DFT results

Formula & Space group & System & measured & Theory & Remark & Result \\
\hline
tetragonal LiAgGa2S4 & I-4, #82 & zinc substituting for silver, 1 in 4 & - & DFT-r2SCAN & - & calculated maximum bandgap in the neighbourhood of the Fermi energy 2.202 eV; calculated gap between the highest occupied and lowest unoccupied levels 0.000 eV \\
trigonal ordered InSe0.875S0.125 & P3m1, #156 & neutral fluorine in an interstitial position, 48-atom cell & - & HSE06+D3(BJ) & - & calculated maximum bandgap in the neighbourhood of the Fermi energy 0.821 eV; calculated gap between the highest occupied and lowest unoccupied levels 0.000 eV \\
rhombohedral Ga4Al2PAs5 & R3, #146 & bismuth substituting for arsenic (site 2 of 3), 1 in 20 & - & HISS+SOC & - & calculated maximum bandgap in the neighbourhood of the Fermi energy 1.763 eV; calculated gap between the highest occupied and lowest unoccupied levels 1.763 eV \\
Bi2Se2ClI & P3m1 & Mg substituting for Bi (6-fold site), 1 in 8 & - & DFT (LDA) & - & calculated maximum bandgap in the neighbourhood of the Fermi energy 1.480 eV; calculated gap between the highest occupied and lowest unoccupied levels 0.000 eV \\
tetragonal ordered Cd0.75Hg0.25Te & P-4m2, #115 & selenium substituting for tellurium (next to 2 Cd and 2 Hg), 12.5% Se & Cd0.75Hg0.25Te (alloy, F-43m): optical gap = 1.15 eV (film, electrodeposited as x = 0.72, annealed at 300 C with Hg loss, optical absorption) & r²SCANh & doubtful: differences from other cells or methods may come from unequal k-meshes, smearings or other settings & calculated maximum bandgap in the neighbourhood of the Fermi energy 1.059 eV; calculated gap between the highest occupied and lowest unoccupied levels 1.059 eV \\
ilmenite-type calcium metastannate & - & phosphorus substituting for oxygen, 1 in 24 & undoped CaSnO3 (R-3): band gap = 4.4 eV (powder, optical absorption) & B3LYP & - & calculated maximum bandgap in the neighbourhood of the Fermi energy 2.197 eV; calculated gap between the highest occupied and lowest unoccupied levels 2.197 eV; cell spin magnetic moment 1 μB; largest on-site spin moment 0.373 μB \\
triclinic CuPtF6 & P-1, #2 & - & - & DFT-HSE06 & doubtful & calculated maximum bandgap in the neighbourhood of the Fermi energy 3.574 eV \\
KLi2F3 & I4/mmm & neutral Li vacancy, 54-atom cell & - & LC-ωPBE & - & calculated maximum bandgap in the neighbourhood of the Fermi energy 10.61 eV; calculated gap between the highest occupied and lowest unoccupied levels 4.147 eV; cell spin magnetic moment 1 μB; largest on-site spin moment 0.223 μB \\